Computed values

Calculations on ScAu2Al [Fm-3m] with isotropic Eliashberg theory in PBEsol yield a superconducting transition temperature from isotropic Eliashberg theory of 4.4 K. Experiment gives ScAu2Al (Fm-3m) a superconducting temperature of 4.95 K (from the heat capacity, on a polycrystal).

With isotropic Eliashberg theory in PBEsol, we obtain for La2Th [P63mc] a superconducting transition temperature from isotropic Eliashberg theory of 6.7 K.

Calculations on orthorhombic IST [#71] with isotropic Eliashberg theory in PBEsol yield a superconducting transition temperature from isotropic Eliashberg theory of 0.2 K.

Calculations on tetragonal Ca2CuH6 [#139] with isotropic Eliashberg theory in PBEsol yield a superconducting transition temperature from isotropic Eliashberg theory of 4.7 K.

With isotropic Eliashberg theory in PBEsol, we obtain for cubic BaCd [#221] a superconducting transition temperature from isotropic Eliashberg theory of 0.2 K.

Calculations on orthorhombic SrSn5 [#71] with isotropic Eliashberg theory in PBEsol yield a superconducting transition temperature from isotropic Eliashberg theory of 2.3 K.

Calculations on rhombohedral La2SI [#166] with isotropic Eliashberg theory in PBEsol yield a superconducting transition temperature from isotropic Eliashberg theory of 0.9 K.

With isotropic Eliashberg theory in PBEsol, we obtain for ThRhSi3 [I4mm] a superconducting transition temperature from isotropic Eliashberg theory of 0.3 K. Experiment gives it a superconducting temperature of 1.76 K (tI10).

Calculations on hexagonal YIrP [#194] with isotropic Eliashberg theory in PBEsol yield a superconducting transition temperature from isotropic Eliashberg theory of 7.1 K.

Calculations on tetragonal LiTi2Zn2Al [#123] with isotropic Eliashberg theory in PBEsol yield a superconducting transition temperature from isotropic Eliashberg theory of 0.0 K.

Calculations on orthorhombic ReTc [#51] with isotropic Eliashberg theory in PBEsol yield a superconducting transition temperature from isotropic Eliashberg theory of 7.2 K.

With isotropic Eliashberg theory in PBEsol, we obtain for rock salt cadmium telluride a superconducting transition temperature from isotropic Eliashberg theory of 4.9 K.

With isotropic Eliashberg theory in PBEsol, we obtain for cubic CaAu5 [#216] a superconducting transition temperature from isotropic Eliashberg theory of 0.2 K. Measurements on it find a superconducting temperature of 0.38 K (AuBe5 type).

Calculations on hexagonal Mo2PH [#194] with isotropic Eliashberg theory in PBEsol yield a superconducting transition temperature from isotropic Eliashberg theory of 0.0 K.

Calculations on Zr4CuGe [I422] with isotropic Eliashberg theory in PBEsol yield a superconducting transition temperature from isotropic Eliashberg theory of 3.9 K.

With isotropic Eliashberg theory in r2SCAN, we obtain for trigonal LuThNH3 [#156] a superconducting transition temperature from isotropic Eliashberg theory of 24.8 K.

Calculations on Li2CaAl [Fm-3m] with isotropic Eliashberg theory in PBEsol yield a superconducting transition temperature from isotropic Eliashberg theory of 1.7 K.

With isotropic Eliashberg theory in PBEsol, we obtain for Ba5Ga [P4/mmm] a superconducting transition temperature from isotropic Eliashberg theory of 2.5 K.

Calculations on Mg2Ir3Ge [P63/mmc] with isotropic Eliashberg theory in PBEsol yield a superconducting transition temperature from isotropic Eliashberg theory of 10.0 K.

Calculations on tetragonal LaTcRuSi2 [#119] with isotropic Eliashberg theory in PBEsol yield a superconducting transition temperature from isotropic Eliashberg theory of 0.6 K.

With isotropic Eliashberg theory in PBEsol, we obtain for NaBa2O [Cmme] a superconducting transition temperature from isotropic Eliashberg theory of 0.0 K.

Calculations on LaSb3 [Pm-3m] with isotropic Eliashberg theory in PBEsol yield a superconducting transition temperature from isotropic Eliashberg theory of 4.9 K.

Calculations on rhombohedral TbSc4S5 [#166] with isotropic Eliashberg theory in r2SCAN yield a superconducting transition temperature from isotropic Eliashberg theory of 0.8 K.

Calculations on trigonal LaTh2 [#164] with isotropic Eliashberg theory in PBEsol yield a superconducting transition temperature from isotropic Eliashberg theory of 6.3 K.